{"formula": "BaSrZrTiO6", "sg": "Pmm2", "case": "+4.5% biaxial strain in the (001) plane, other dimensions held", "xc": "GGA-PBEsol", "theoretical smallest direct gap [eV]": 2.571}
{"formula": "InGa3N4", "sg": "P6_3mc, #186", "xc": "PBE0@PBE", "theoretical smallest direct gap [eV]": 2.936, "experiment": "In0.25Ga0.75N (alloy, wurtzite, P63mc): band gap = 2.71 eV (film, spectroscopic ellipsometry)"}
{"formula": "silver hydrogen difluoride", "sg": "R-3m, #166", "case": "at the lattice parameters of NaHF2", "xc": "GW (G0W0 from PBE)", "theoretical smallest direct gap [eV]": 4.096}
{"formula": "In3Al5N8", "sg": "Cm", "xc": "r²SCAN", "theoretical smallest direct gap [eV]": 1.862}